With GFN1-xTB (tight binding), we obtain for NbWS2Se2 (P3m1, No. 156) (+3% biaxial strain in the (0001) plane, other dimensions held) an electronic DOS in a window of about ±0.2 eV centered on the Fermi energy of 0.813 states/eV per atom, an E_strained − E_unstrained of 16.78 meV/atom and an avg. in-plane stress (+ = tension) of 4.685 GPa.

With PBE, we obtain for CoRh intermetallic (P3m1, No. 156) (on the lattice of CoFe) an electronic DOS in a window of about ±0.2 eV centered on the Fermi energy of 1.267 states/eV per atom, a degree of spin polarisation around EF of -3.50 % and a maximum spin magnetic moment on a single atom of 1.517 Bohr magnetons.

In experiments on Mn2Sb (P4/nmm), the saturation moment per atom is 0.553 μB (polycrystal, SQUID magnetometry). With LAK, we obtain for Mn2Sb (P4/nmm) (spins ferromagnetic) a net spin moment of 2.28 μB/atom.

Calculations on SrWO2Se (P4/mmm) with LDA yield an atomic volume of 16.2 Å^3/atom.

Calculations on ordered MgSn0.5Ge0.5O3 (R3, No. 146) (-0.5% biaxial strain in the (0001) plane) with rigid-ion Morse (force field) yield an E_strained − E_unstrained of 0.677 meV/atom and an avg. in-plane stress (+ = tension) of -2.083 GPa.

With PBE+D3(BJ), we obtain for ZnSiN2 (zinc silicon nitride) (P-6m2, No. 187) (at 3 GPa) an atomic volume of 11.2 Å^3/atom.

Calculations on Zn2SnGeO6 (R3) (+1.5% biaxial strain in the (0001) plane, other dimensions held) with rigid-ion Morse (force field) yield an E_strained − E_unstrained of 6.814 meV/atom and an avg. in-plane stress (+ = tension) of 6.874 GPa.

Calculations on barium titanium ruthenium oxide (Ba2TiRuO6) (P4/mmm, No. 123) (-2% biaxial strain in the (001) plane) with PBEsol yield a unit-cell parameter a of 3.884 Å, a unit-cell parameter c of 8.105 Å, a ρ of 7.058 g cm⁻³, an average nearest-neighbor distance of 2.114 Å, a minimum first-shell distance around Ru of 1.942 Å and a longest Ru bond length in the first coordination shell of 2.052 Å.

Experiment gives Pd (Fm-3m) a volume of 14.75 Å³/atom (diffraction). Calculations on hcp palladium with GFN1-xTB (tight binding) yield an atomic volume of 15.9 Å^3/atom.

As measured, Ba2NiWO6 (Fm-3m) has a volume of 13.11 Å³/atom (diffraction). Calculations on double perovskite barium nickel tungstate with PBEsol yield an atomic volume of 12.8 Å^3/atom.

With PET-OMat-S (machine-learned potential), we obtain for ordered LiAgSnSb1.5As0.5 (Fmm2, No. 42) (-0.8% biaxial strain in the (100) plane) an E_strained − E_unstrained of 0.679 meV/atom and an avg. in-plane stress (+ = tension) of -0.492 GPa.

Calculations on SmTiVFe10 intermetallic (Imm2, No. 44) with PBE yield a unit-cell parameter a of 4.689 Å, a unit-cell edge length b of 8.528 Å and a unit-cell parameter c of 8.613 Å.